{"compound": "thiospinel Ni2CoS4", "method": "DFT (r2SCAN)", "shear modulus [GPa]": 45, "Young's modulus [GPa]": 115}
{"compound": "barium monoferrite (BaFe2S4)", "method": "DFT (r2SCAN)", "energy of formation [eV/atom]": -1.17}
{"compound": "zinc telluride (ZnTe)", "space_group": "F-43m, #216", "measured": "band gap = 2.39 eV (2 K)", "method": "HSE06 with spin-orbit coupling", "band gap with spin-orbit coupling in HSE06 [eV]": 1.92, "split-off energy of the valence edge in HSE06 [eV]": 0.980, "spin splitting at the valence edge in HSE06 [meV]": 0.000, "spin splitting at the conduction edge in HSE06 [meV]": 0.000, "linear coefficient of the conduction edge's spin splitting in HSE06 [eV Å]": 0.00, "share of Rashba's pattern in the conduction edge's spins in HSE06 [%]": 0.00}
{"compound": "GaSbO3", "space_group": "P2_1/c, #14", "method": "hybrid DFT (HSE06)", "volume [Å³/atom]": 13.3}
{"compound": "Ba3SrNb2O9(10-14) surface", "space_group": "P6_3/m, #176", "method": "DFT (r2SCAN)", "surface energy [J/m2]": 0.80}
{"compound": "Ag2MgGeSe4", "space_group": "I-4, #82", "method": "first-order quasi-harmonic phonons in HSE06 (with r2SCAN's k-mesh correction)", "volume at 300 K with vibrations by HSE06 [Å³ per atom]": 26.28, "share of the positive part of the expansion at 300 K that modes with a negative Grüneisen parameter cancel, by HSE06 [%]": 28, "thermal expansion along a at 300 K by HSE06 [10⁻⁶/K]": 14.9, "thermal expansion along b at 300 K by HSE06 [10⁻⁶/K]": 14.9, "thermal expansion along c at 300 K by HSE06 [10⁻⁶/K]": -6.2, "lowest thermal expansion in any direction at 300 K by HSE06 [10⁻⁶/K]": -6.2}
{"compound": "SrBi2Te4", "space_group": "R-3m, #166", "method": "r2SCAN+rVV10", "energy of formation [eV/atom]": -0.73}
{"compound": "ordered BeTe0.6Se0.4", "space_group": "I-4m2, #119", "method": "r2SCAN+rVV10", "lattice thermal conductivity along a at 300 K by the Boltzmann equation in r2SCAN [W/(m K)]": 44.35, "lattice thermal conductivity along b at 300 K by the Boltzmann equation in r2SCAN [W/(m K)]": 44.35, "lattice thermal conductivity along c at 300 K by the Boltzmann equation in r2SCAN [W/(m K)]": 23.38, "free path beyond which half of the heat is carried at 300 K by the Boltzmann equation in r2SCAN [nm]": 120.9, "mean lattice thermal conductivity with one isotope of each element at 300 K by the Boltzmann equation in r2SCAN [W/(m K)]": 52.23, "share of the heat-carrying phonons' scattering that is by four-phonon collisions at 300 K by the Boltzmann equation in r2SCAN [%]": 6.6}
{"compound": "Na3Cu2GaO6(10-1) surface", "space_group": "C2/m, #12", "method": "DFT (r2SCAN)", "ionization energy [eV]": 5.33}
{"compound": "PrMoN2", "space_group": "Pnma, #62", "method": "DFT (r2SCAN)", "shear modulus [GPa]": 102, "Young's modulus [GPa]": 248}
{"compound": "NaNbSe2", "space_group": "P6_3/mmc, #194", "method": "r2SCAN+rVV10", "lattice thermal conductivity along a at 300 K by the Boltzmann equation in r2SCAN [W/(m K)]": 12.63, "lattice thermal conductivity along b at 300 K by the Boltzmann equation in r2SCAN [W/(m K)]": 12.63, "lattice thermal conductivity along c at 300 K by the Boltzmann equation in r2SCAN [W/(m K)]": 4.62, "free path beyond which half of the heat is carried at 300 K by the Boltzmann equation in r2SCAN [nm]": 27.6, "mean lattice thermal conductivity with one isotope of each element at 300 K by the Boltzmann equation in r2SCAN [W/(m K)]": 10.38, "share of the heat-carrying phonons' scattering that is by four-phonon collisions at 300 K by the Boltzmann equation in r2SCAN [%]": 7.0}
{"compound": "RbCeTe2(10-14) surface", "space_group": "R-3m, #166", "method": "r2SCAN+rVV10", "ionization energy [eV]": 3.99}
{"compound": "Nb2CuSi2(110) surface", "space_group": "Immm, #71", "method": "r2SCAN+rVV10", "surface energy [J/m2]": 2.13}
{"compound": "Rb2Sb4S7", "space_group": "P-1, #2", "method": "HSE06 with spin-orbit coupling", "calculated band gap [eV]": 2.71}
{"compound": "SrPd4As2", "space_group": "P4_2/mnm, #136", "method": "DFT (r2SCAN)", "bulk modulus [GPa]": 120}
{"compound": "CeSnPN", "space_group": "R-3m, #166", "method": "r2SCAN+rVV10", "bulk modulus [GPa]": 58}
{"compound": "AlGeP", "space_group": "R3m, #160", "method": "DFT (r2SCAN)", "shear modulus [GPa]": 52, "Young's modulus [GPa]": 129}
{"compound": "D023 hafnium trialuminide", "method": "r2SCAN, for the best-conducting or the mean polarisation", "remark": "above a zero of ε1 at 0.88 eV that is too damped to count", "energy of the lowest plasmon for the best-conducting or the mean polarisation [eV]": 16.59}
{"compound": "Bi3Sb2Te2", "space_group": "C2/m, #12", "method": "G₀W₀@r2SCAN", "lifetime of electrons at 2 eV by G0W0 [fs]": 12.2, "inelastic mean free path of electrons at 2 eV by G0W0 [nm]": 7.8, "inelastic mean free path of electrons at 5 eV by G0W0 [nm]": 1.37, "lifetime of holes at 2 eV by G0W0 [fs]": 5.4, "inelastic mean free path of holes at 2 eV by G0W0 [nm]": 3.1}
{"compound": "Cu2GaAlSeS3", "space_group": "P1, #1", "method": "DFT (r2SCAN)", "net moment [μB/atom]": 0.00}
{"compound": "Cu2ZnSiSeS3", "space_group": "Cm", "method": "Boltzmann equation in r2SCAN+rVV10", "share of the lattice thermal conductivity that is tunnelling between modes at 300 K by the Boltzmann equation in r2SCAN [%]": 1.55, "ratio of the best direction's lattice thermal conductivity to the worst's at 300 K by the Boltzmann equation in r2SCAN": 1.17, "lattice thermal conductivity in its worst direction at 300 K by the Boltzmann equation in r2SCAN [W/(m K)]": 6.65, "mean width of the phonons, as a share of their frequency, at 300 K by the Boltzmann equation in r2SCAN [%]": 2.28, "mean lattice thermal conductivity in r2SCAN with dispersion forces at 300 K [W/(m K)]": 7.07}
{"compound": "YCu4Si2", "space_group": "P42/mnm", "method": "DFT (r2SCAN)", "density [g/cm³]": 6.60, "energy above competing phases [meV/atom]": 55, "cohesive energy [eV/atom]": 4.54, "states at Fermi level [per eV per atom]": 0.32}
{"compound": "Sc3IrAg2", "space_group": "Cmmm, #65", "method": "r2SCAN, with independent particles", "film's extinction coefficient k at 248 nm": 2.03, "film's refractive index n at 248 nm": 2.00}
{"compound": "Ga4GeBi2Te(101) surface", "space_group": "I-42m, #121", "method": "r2SCAN+rVV10", "surface energy [J/m2]": 0.61}